DFT results

[DD-r²SCANH] B2F3I3 (space group P-6), at 1 GPa: calculated band-gap energy = 4.78 eV
[optB86b-vdW] trigonal NbW2MoSe8 (space group P3m1): cell volume per atom = 20.9 Å^3/atom
[DFT-PBEsol] rhombohedral Mn2Hg2STe3 (space group R3m) (remark: not the ground state): net magnetization = 1.22 μB/atom
[mBEEF] tetragonal MgSc2Rh (space group P4/mmm) (remark: doubtful): mean carrier speed at the Fermi energy = 3.487 10⁵ m/s
[hybrid DFT (HSE06)] tetragonal Ag3CuY4Te8 (space group P-4): calculated band-gap energy = 2.31 eV
[DFT (LDA)] cubic Co (space group Pm-3n): mean density of states in a window of roughly ±0.2 eV centred on E_F = 1.312 states/eV per atom, near-E_F spin polarization = -74.91 %, maximum atom-resolved spin moment = 1.653 Bohr magnetons [observed: Co (phase not stated): ordered moment = 1.71 μB (for Co, spin moment, 3d plus 4s, neutron diffraction)]
[PET-OMAD-S (machine-learned potential)] CsRbCd2SbAs (space group P4mm): cell volume per atom = 31.9 Å^3/atom
[rVV10] trigonal NbPtSSe3 (space group P3m1): C33 = 40.05 GPa, C44 = 14.37 GPa, Hill-averaged Poisson ratio = 0.268
[hybrid DFT (HSE06)] cubic RhCu7 (space group Fm-3m): mean density of states in a window of roughly ±0.2 eV centred on E_F = 0.309 states/eV per atom, G_VRH = 47.63 GPa, Young's modulus (Voigt–Reuss–Hill average) = 128.8 GPa, C11 = 177.9 GPa, C12 = 127.7 GPa, C44 = 73.07 GPa
[vdW-DF-C09] murdochite-type Mg6MnO8: net magnetization = 0.20 μB/atom
[MS0] tetragonal Nb5CrMn4 (space group P4/mmm): net magnetization = 0.01 μB/atom
[MACE-MPA-0 (machine-learned potential)] rhombohedral V7Cr6 (space group R-3m), biaxially strained by +1.5% in the (0001) plane: elastic strain energy = 4.890 meV per atom, ⟨σ_∥⟩ (tension positive) = 3.988 GPa
[HLE16] orthorhombic CuMoO4 (space group Cmcm), uniaxial strain ε = +1.6% along [100]: maximum atom-resolved spin moment = 0.494 Bohr magnetons
[hybrid DFT (HSE06)] Ba2SiO4 (space group P21/m): electron effective mass = 0.46 m_e
[PET-OMAD-S (machine-learned potential)] tetragonal HfCu2 (space group I4/mmm): formation enthalpy = -0.14 eV per atom
[DFT (r2SCAN)] orthorhombic Ir3B2 (space group Imma): longest Ir bond length in the first coordination shell = 2.324 Å
[HSE12] SnGe2SiSe8 (space group P-4), +1% biaxial strain in the (100) plane, other dimensions held: calculated direct gap E_g,dir = 3.031 eV
[hybrid DFT (HSE06)] orthorhombic TiNbCo5Pt (space group Pmm2): formation enthalpy = 0.05 eV per atom
[r²SCAN+D3(BJ)] cubic Br (space group I-43m): cell volume per atom = 55.7 Å^3/atom [observed: Br (Cmce): volume = 33.99 Å³/atom (250 K, diffraction)]
[M06-SX] ScInS2 (space group R3m), at 1 GPa: calculated band-gap energy = 1.02 eV
[DFT (LDA)] rhombohedral COSe (space group R3m), biaxially strained by +4.5% in the (10-10) plane: cell volume per atom = 21.0 Å^3/atom
[hybrid DFT (HSE06)] tetragonal CdZnTiSe4 (space group I-4): cell volume per atom = 26.9 Å^3/atom
[hybrid DFT (HSE06)] orthorhombic La3Fe2Ge2 (space group Immm): minimum optical phonon frequency ω_min at the Γ point (imaginary modes negative) = 68.28 cm-1
[hybrid DFT (HSE06)] alpha-WP2, +2.25% shear, axes [010] and [100]: mean density of states in a window of roughly ±0.2 eV centred on E_F = 0.178 states/eV per atom